Calculated properties

When ordered Mg0.5Zn0.5O in P-4m2 (-2% biaxial strain in the (001) plane) is calculated with SevenNet-l3i5+D3(BJ) (machine-learned potential), the volume is 12 Å³/atom.
When Hf5ZrN6 in P2/m (-1% uniaxial strain along [010]) is calculated with r2SCAN, the volume is 12 Å³/atom.
We ran PET-MAD-S 1.6 (machine-learned potential) on LiMg in R-3m and found that its volume is 21 Å³/atom.
When NbWSi4 in Amm2 is calculated with r2SCAN, the volume is 14 Å³/atom.
We ran SevenNet-l3i5 (machine-learned potential) on Hf4GeAlC2 in P-6m2 and found that its volume is 16 Å³/atom.
We ran CHGNet 0.3.0 (machine-learned potential) on PVO3 in P4mm (at 5 GPa) (remark: doubtful: it relaxed to a cell whose proportions differ from the given one's by over 8%) and found that its volume is 12 Å³/atom.
When BaNiF4 in Cmc2_1 is calculated with PBE, the volume is 15 Å³/atom. In experiments on BaNiF4 (Cmc21), the volume is 14.59 Å³/atom (296 K, diffraction).
When LaAlO3 in Cm is calculated with PBE, the volume is 15 Å³/atom. As measured, LaAlO3 (Pm-3m) has a volume of 11.08 Å³/atom (diffraction).